Computed values

optB88-vdW predicts that Ag1 Cu1 in P6_3/mmc, no. 194 (remark: without LO-TO splitting) has a highest-frequency Γ mode without LO–TO splitting of 284 1/cm.

DFT (LDA) predicts that Zn3Al in Pm-3m has a lowest zone-center optical phonon frequency (negative if imaginary) of 104.4 1/cm.

r2SCAN+D3(BJ) predicts that O2 Sc1 in P-1, no. 2 (+3% strain along the [001] axis, no transverse cell relaxation) has an electronic density of states near the Fermi level (within about 0.2 eV) of 0.314 states/eV per atom, a strain energy E_s of 6.603 meV per atom and a uniaxial stress (+ tensile, − compressive) of 6.227 GPa.

DFT (r2SCAN) gives Cs2ThCl4IBr in Cm a formation energy from the elements of -2.33 eV/atom.

r2SCAN+D3(BJ) predicts that Al7 In1 N5 P3 in Pm, no. 6 has a directional harmonic mean hole mass ⟨1/m_h*⟩⁻¹ of 0.485 m0.

HSE12s+SOC gives Ag1 Cu2 Pt1 in P4mm, no. 99 a calculated band-gap energy of 0.00 eV.

HISS gives F6 Li1 Rb1 Zn1 in P312, no. 149 (remark: doubtful: a missing or small moment may come from starting with too little spin, or none) a calculated band-gap energy of 0.00 eV.

hybrid DFT (HSE06) predicts that Hf2AlSi2 in Immm (-1.6% biaxial strain in the (010) plane) has a volume per atom of 16.4 Å^3/atom.

DFT (PBEsol) gives Ba2 Cu1 Si1 in R3m, no. 160 an electronic density of states near the Fermi level (within about 0.2 eV) of 0.774 states/eV per atom, an average Fermi velocity of 3.104 10⁵ m/s, a Hill-averaged shear modulus G_H of 5.90 GPa, a Young's modulus (Voigt–Reuss–Hill average) of 15.35 GPa, an elastic constant C11 of 32.03 GPa and an elastic constant C12 of -1.21 GPa.

HSE06+D3(BJ) predicts that InGaS2Se in Cmc21 (-2.25% uniaxial strain along [010]) (remark: without LO-TO splitting) has a highest-frequency Γ mode without LO–TO splitting of 401 1/cm.

SevenNet-0+D3(BJ) (machine-learned potential) gives O5 Se1 Ti3 in P31m, no. 157 a lowest zone-center optical phonon frequency (negative if imaginary) of 73.61 1/cm.

DFT (r2SCAN) gives thortveitite (Sc2Si2O7) in C2/m (+0.5% uniaxial strain along [001]) a length of lattice vector a of 6.506 Å, a unit cell dimension b of 8.482 Å, a lattice constant c of 4.712 Å, a density of 3.381 g/cm³, an average nearest-neighbor distance of 1.709 Å and a shortest Si–X distance (X in the first shell) of 1.611 Å. Measurements on Sc2Si2O7 (C2/m) find a = 6.503, b = 8.498, c = 4.682 Å (structure refinement, on the paper's own axes). Measurements on unstrained Sc2Si2O7 (C2/m) find a density of 3.39 g/cm³.

DFT (r2SCAN) predicts that chalcopyrite MgGeP2 has a length of lattice vector a of 5.765 Å, a lattice constant c of 10.62 Å, a density of 2.991 g/cm³, an average nearest-neighbor distance of 2.384 Å and a mean bond length at the P site for 4-fold coordination of 2.436 Å. As measured, MgGeP2 (sphalerite, F-43m) has a density of 2.92 g/cm³ (298 K, X-ray).

hybrid DFT (HSE06) predicts that In1 Mg5 Pd1 in P4/mmm, no. 123 has a calculated band-gap energy of 0.00 eV.

PET-MAD-S 1.6 (machine-learned potential) predicts that Al1 In1 Sb2 in P3m1, no. 156 ((11-20) in-plane biaxial strain of +4.5%, no out-of-plane cell relaxation) has a strain energy E_s of 41.42 meV per atom and a mean in-plane stress (negative in compression) of 4.212 GPa.

DFT (r2SCAN) gives LuMo5 in P4/mmm (on the lattice of LaMo5) an electronic density of states near the Fermi level (within about 0.2 eV) of 0.837 states/eV per atom.

PET-OMat-S (machine-learned potential) gives Ge1 Zr2 in I4/mcm, no. 140 a formation energy from the elements of -0.73 eV/atom.

HISS gives In6P2As3Sb in P-4m2 a volume per atom of 27.9 Å^3/atom.

HSEsol gives Ir1 Pt10 Rh1 in I4/mmm, no. 139 (pressurized to 4.5 GPa) a volume per atom of 14.4 Å^3/atom.

DFT (PBEsol) gives Be1 C1 N2 in I-42d, no. 122 a formation energy from the elements of -0.49 eV/atom.

mBEEF predicts that Ca1 Ir1 Rh3 Y1 in R3m, no. 160 has a volume per atom of 17.4 Å^3/atom.

SG4 gives CdMg3S4 in Pmm2 a volume per atom of 23.0 Å^3/atom.

r2SCAN+D3(BJ)-ATM predicts that Cu1 Li1 Mg2 O8 V2 in Amm2, no. 38 has a static dielectric constant ε_0 of 9.8.

HISS predicts that LuNbO4 in C2/m has a calculated band-gap energy of 5.66 eV.

vdW-DF3-opt1 gives Be2 P4 Si1 Sn1 in I-4, no. 82 (biaxially strained by +3% in the (001) plane) a calculated minimum direct energy gap of 1.213 eV.

DFT (PBEsol) predicts that CaHfNbIr2 in I-4m2 has a ρλ figure of merit for basal-plane transport of 19.69 10⁻¹⁶ Ω m², an out-of-plane (c-axis) ρλ product of 17.13 10⁻¹⁶ Ω m², a Poisson's ratio (Voigt–Reuss–Hill average) of 0.358, a polycrystalline longitudinal sound velocity of 4.338 km/s, an isotropic aggregate V_S of 2.039 km/s and a θ_D from elastic constants of 248.3 K.

PBEsol+D3(BJ) predicts that Te in P3121 (-1% uniaxial strain along [0001]) (remark: doubtful: it relaxed to a cell whose proportions differ from the given one's by over 8%) has a calculated band-gap energy of 0.00 eV. As measured, unstrained Te (P3221) has a band gap of 0.33 eV.

DFT (r2SCAN) predicts that Cu2 Ge1 Hg1 Se2 Te2 in Fmm2, no. 42 (biaxially strained by +1.6% in the (010) plane) has a volume per atom of 26.5 Å^3/atom.

SOGGA11 predicts that GaIn4P2As3 in Imm2 has a volume per atom of 26.6 Å^3/atom.

LMBJ predicts that Mg1 O2 Zn1 in P-3m1, no. 164 (ε_[0001] = +1%, uniaxial) has a calculated band-gap energy of 3.89 eV. Measurements on Mg1 O2 Zn1 (alloy, P63mc) find a band gap of 4.5 eV (film).

DFT (PBEsol) predicts that O3 Rb1 in P2_1, no. 4 has an electronic density of states near the Fermi level (within about 0.2 eV) of 0.949 states/eV per atom.

DFT (r2SCAN) predicts that AlB3As4 in R3m (at 10 GPa) (remark: without LO-TO splitting) has a highest-frequency Γ mode without LO–TO splitting of 734 1/cm.